Simulation summary

O4TaTi (space group Cmmm) by DFT (PBE) => density of states within about 0.4 eV of the Fermi level 0.482 states/eV per atom, spin polarisation near the Fermi level 49.19 %, largest spin moment on one atom 0.507 μB
Cl6Rb2Sb (space group Fm-3m), (1 1 1) facet, 11.7 Å film by r²SCAN+rVV10 => work function 5.22 eV
HfNbTi2O8 (space group Cmm2) by MACE-MPA-0 (machine-learned potential) => volume 11.7 Å³/atom
ordered Hf0.75Zr0.25O2 (space group I-42m), neutral V_Hf center (site 2 of 2), 24-atom cell by DFT (PBEsol) (remark: doubtful: the cell may not be fully relaxed) => mean outward shift of the defect site's first shell of neighbours 0.194 Å, largest shift of a host atom 0.264 Å
B1 HfN, W_Hf center, 25% W by PW91 => density of states within about 0.4 eV of the Fermi level 0.382 states/eV per atom
TaNbN2 (space group P-6m2), (11-20) surface, 4.4 Å film by PET-OMAD-S (machine-learned potential) => surface energy 2.50 J/m2
F6K2Si, (110)-oriented film, about 12 Å thick, with Br for the outermost F by r2SCAN meta-GGA => electron affinity 2.03 eV
B20 RuSi, (0 0 1) facet, 21.3 Å film by r2SCAN meta-GGA => work function 4.64 eV
Mn3Sn (space group P63/mmc), (0001) facet, 4.2 Å film by DFT (PBE) => work function 4.39 eV
BCo2PW2 (space group Pmn21), (0 1 0) facet, 5.8 Å film by DFT (PBEsol) => mean distance to the nearest neighbour 2.196 Å, distance between the film's outermost nuclei 5.594 Å, shortest distance between two atoms 2.037 Å
4H-CSi, (10-10) facet, 10.7 Å film, hydrogen-capped by DFT-LDA (remark: doubtful: it includes the strain energy of another functional's geometry) => surface energy relative to the bulk and H2 molecules -0.295 J/m²
calcite-type BO3Sc, N_O center, 8.33% N by DFT (PBEsol) => calculated widest gap near the Fermi level 2.351 eV, calculated gap between filled and empty levels 0.790 eV
MgN2Si, (110)-oriented film, about 10 Å thick (on the ordered crystal's own axes), with Ge for the outermost Mg by DFT (PBEsol) => ionization energy 5.47 eV
I2Te2Th (space group C2/m), two-dimensional crystal, 1 layer by rVV10 => cleavage energy 0.30 J/m2
ordered Ge0.5Si0.5O2 (space group I41md), (1 1 0) facet, 8.6 Å film by HSE06@PBE => electron affinity 4.97 eV
Ga2InP3 (space group Cmc21) by r2SCAN meta-GGA => energy of formation -0.44 eV/atom
Ga2NP (space group R3m), S_P center, 1 in 7 by DFT (PBEsol) => substitution energy -0.69 eV
N4NbTi3 (space group P4/mmm), (1 1 0) facet, 8.6 Å film by DFT (PBE) => work function 2.86 eV
I2N2TiZr (space group Pmm2), two-dimensional crystal, 1 layer by DFT-LDA (remark: doubtful) => electron affinity 5.31 eV
O4ScTa (space group I41/a) by r2SCAN meta-GGA => energy of formation -3.45 eV/atom
AuIn2 (space group P4/nmm), (1 0 0) facet, 5.3 Å film by PET-OMat-S (machine-learned potential) => surface energy 0.52 J/m2
GeSc2Se2Te2 (space group Imm2), (0 1 0) facet, 8.5 Å film by DFT (PBEsol) => electron affinity 4.24 eV
FeNi (space group Pmma) by EAM (force field) (remark: doubtful) => volume 10.8 Å³/atom; vs experiment: FeNi (P4/mmm): volume = 11.49 Å³/atom (diffraction)
AlGaO3 (space group R-3), (0001) facet, 17.7 Å film by DFT-LDA => ionization energy 7.03 eV
MoS3SeW (space group Cm), two-dimensional crystal, 2 layers by r²SCAN+D3(BJ) => hole mass (harmonic mean over directions) 1.132 m_e
D03 AlFe3, neutral V_Fe center (next to 4 Al and 4 Fe), 32-atom cell by DFT (PBE) => mean outward shift of the defect site's first shell of neighbours -0.093 Å, largest shift of a host atom 0.190 Å
Sc2S2Se (space group I-4m2) by DFT (PBEsol) => lowest optical phonon at the zone centre (negative if imaginary) 34.48 cm⁻¹
HLaS (space group P4/nmm), (1 0 0) facet, 12.2 Å film by r2SCAN meta-GGA => surface energy 1.02 J/m2
BiSbSeTe2, two-dimensional crystal by DFT-LDA (remark: doubtful) => ionization energy 5.35 eV
IrNbSi (space group Pnma), (1 0 0) facet, 9.6 Å film by PW91 => work function 4.83 eV
BrSSb (space group Pnma) by HSE06+D3(BJ) => calculated widest gap near the Fermi level 2.304 eV, calculated gap between filled and empty levels 2.304 eV; vs experiment: band gap = 2.22 eV (SbSI type)
GeSe2 (space group Pa-3) by DFT (PBEsol) => lattice constant a 6.621 Å, density 5.277 g/cm³, mean distance to the nearest neighbour 2.529 Å, shortest distance between two atoms 2.395 Å; vs experiment: GeSe2 (layered, α-GeS2 type, P21/c): density = 4.39 g/cm³